InCu<sub>2</sub>O<sub>4</sub> [I4<sub>1</sub>/a, tetragonal] was studied in DFT-PBEsol (remark: doubtful), where its cell volume per atom equals 10.3 Å³ per atom.
ZrY<sub>2</sub>O<sub>2</sub> [I4/mmm, tetragonal] was studied in DFT-PBEsol, where its cell volume per atom equals 21.2 Å³ per atom.
La<sub>4</sub>PTe<sub>2</sub>Se [P2/m, monoclinic] was studied in MACE-MPA-0 (machine-learned potential), where its cell volume per atom equals 31.0 Å³ per atom.
Within DFT-PBEsol, MgHgSe2 [Cc] is found to have a cell volume per atom of 27.5 Å³ per atom.
BiCaCsBr<sub>6</sub> [P-31m, trigonal] was studied in DFT-PBEsol, where its cell volume per atom equals 39.3 Å³ per atom.
Hf<sub>5</sub>S<sub>6</sub>Te<sub>4</sub> [P3m1, trigonal] (+2.25% equibiaxial strain in (0001)) was studied in rev-vdW-DF2, where its cell volume per atom equals 25.9 Å³ per atom.
CuV<sub>3</sub>Ti<sub>2</sub> [R-3m, rhombohedral] was studied in DFT-PBEsol, where its cell volume per atom equals 14.0 Å³ per atom.
Within WC, MoCdF<sub>6</sub> [R-3, rhombohedral] (+0.8% equibiaxial strain in (0001)) is found to have a cell volume per atom of 14.5 Å³ per atom.
Within PET-OMat-S (machine-learned potential), cubic double perovskite strontium aluminum niobate (+0.75% equibiaxial strain in (111)) is found to have a cell volume per atom of 12.4 Å³ per atom.
Ag<sub>2</sub>Nb<sub>5</sub> [I4/mmm, tetragonal] (-2.4% equibiaxial strain in (110)) was studied in PET-OMat-S (machine-learned potential), where its cell volume per atom equals 17.8 Å³ per atom.
La3YLu2O9 [P3m1] was studied in DFT-PBEsol, where its cell volume per atom equals 14.4 Å³ per atom.
GaAl<sub>3</sub>BP<sub>5</sub> [Cm, monoclinic] (ε_[001] = +2%, uniaxial) was studied in hybrid DFT (HSE06), where its cell volume per atom equals 18.6 Å³ per atom.
4H-stannic sulfide [P6<sub>3</sub>mc, hexagonal] (ε_[11-20] = -2%, uniaxial) was studied in MACE-MPA-0+D3(BJ) (machine-learned potential), where its cell volume per atom equals 22.0 Å³ per atom.
Within DFT-PBEsol, chalcopyrite zinc germanium diarsenide [I-42d, tetragonal] (at 1 GPa) is found to have a cell volume per atom of 22.1 Å³ per atom. Experimentally, ZnGeAs2 (I-42d) at ambient pressure has a volume of 22.40 Å³/atom (diffraction).
In2SeS [P2/m] was studied in DFT (r2SCAN) (remark: doubtful: it relaxed to a cell whose proportions differ from the given one's by over 8%), where its cell volume per atom equals 26.3 Å³ per atom.
Within HSE06+D3, carbon dioxide-III (remark: doubtful: two programs disagree under rVV10) is found to have a cell volume per atom of 15.2 Å³ per atom. Experiment gives CO2 (Pa-3) a volume of 14.82 Å³/atom (150 K, diffraction).
Within EAM (force field), Al<sub>10</sub>Cu<sub>2</sub>MoW<sub>3</sub> [P4/mmm, tetragonal] is found to have a cell volume per atom of 16.1 Å³ per atom.
Within PET-MAD-S 1.6 (machine-learned potential), AlAuHf<sub>2</sub> [I4/mmm, tetragonal] is found to have a cell volume per atom of 18.3 Å³ per atom.
Within SevenNet-l3i5 (machine-learned potential), YGe3 [Cmcm] (-1% biaxial strain in the (100) plane) is found to have a cell volume per atom of 20.8 Å³ per atom.
Bi3SbS2Te4 [R3m] (-2.4% biaxial strain in the (0001) plane) was studied in MACE-MPA-0+D3(BJ) (machine-learned potential), where its cell volume per atom equals 29.9 Å³ per atom.
In<sub>4</sub>Pt<sub>3</sub>Pd [Im-3m, cubic] was studied in hybrid DFT (HSE06), where its cell volume per atom equals 17.6 Å³ per atom.
Within PET-MAD-S 1.6 (machine-learned potential), Cd<sub>2</sub>ZnBe<sub>2</sub>SSe<sub>4</sub> [Cm, monoclinic] (ordered Cm structure with 67% unlike-atom pairs) is found to have a cell volume per atom of 21.8 Å³ per atom.
CuGeP<sub>2</sub> [Cm, monoclinic] was studied in DFT (r2SCAN), where its cell volume per atom equals 18.6 Å³ per atom.
Within PET-OMat-S (machine-learned potential), CuPt<sub>4</sub>CoRu<sub>2</sub> [P4/mmm, tetragonal] is found to have a cell volume per atom of 14.2 Å³ per atom.
Within DFT (r2SCAN), NiFe<sub>2</sub>Nb<sub>3</sub> [I4/mmm, tetragonal] (remark: doubtful) is found to have a cell volume per atom of 14.6 Å³ per atom.
SnIn<sub>3</sub>Sc<sub>3</sub>Se<sub>8</sub> [R-3m, rhombohedral] was studied in DFT-PBEsol, where its cell volume per atom equals 25.5 Å³ per atom.
n = 3 Ruddlesden–Popper Ti<sub>3</sub>Sr<sub>4</sub>O<sub>10</sub> (at 3 GPa) was studied in DFT (r2SCAN), where its cell volume per atom equals 12.5 Å³ per atom.
SnGeSSe<sub>3</sub> [P3m1, trigonal] (+0.8% equibiaxial strain in (0001)) was studied in rev-vdW-DF2, where its cell volume per atom equals 23.8 Å³ per atom.
wurtzite-derived Mg<sub>2</sub>PN<sub>3</sub> (ε_[001] = +1.5%, uniaxial) was studied in hybrid DFT (HSE06), where its cell volume per atom equals 10.8 Å³ per atom. Experimentally, unstrained Mg2PN3 (Cmc21) has a volume of 10.87 Å³/atom (diffraction).
C3Te8 [P-1] was studied in HSE06+D3, where its cell volume per atom equals 30.8 Å³ per atom.
Pd<sub>3</sub>W [P4/mmm, tetragonal] was studied in MACE-MPA-0 (machine-learned potential), where its cell volume per atom equals 15.5 Å³ per atom.
ZnCd<sub>4</sub>Se<sub>5</sub> [I-4, tetragonal] (-3.6% equibiaxial strain in (001)) was studied in SevenNet-l3i5+D3(BJ) (machine-learned potential), where its cell volume per atom equals 26.8 Å³ per atom.